[BEEF-vdW] Au7Si2 (P-3m1): density of states within about 0.2 eV of the Fermi level = 0.338 states/eV per atom
[PET-OMat-S (machine-learned potential)] Cr4Cu2CN (Pmm2), -0.75% uniaxial strain along [001]: volume = 10.7 Å³ per atom
[DFT-PBEsol] LaYSn2Sb2O12 (P31m), +1.5% biaxial strain in the (0001) plane: volume = 14.0 Å³ per atom
[DFT (LDA)] TiFe4In (F-43m) (remark: doubtful): net moment = 0.91 μB per atom
[PBEsol+SOC] KRhF6 (R-3): net moment = 0.25 μB per atom
[DFT-PBEsol] Sr3Sc4O9 (R3), on the lattice of Sr3Lu4O9: theoretical smallest direct gap = 3.507 eV
[DFT-PBEsol] beta-tin(II) sulfide (Cmcm), -1% biaxial strain in the (010) plane: volume = 22.7 Å³ per atom [measured: unstrained SnS (Pnma): volume 24.31 Å³/atom (diffraction)]
[DFT-PBEsol] InGaAl2P2SbAs (Cm), -1% biaxial strain in the (010) plane: energy relative to the unstrained cell = 1.997 meV/atom, mean in-plane stress, positive in tension = -1.332 GPa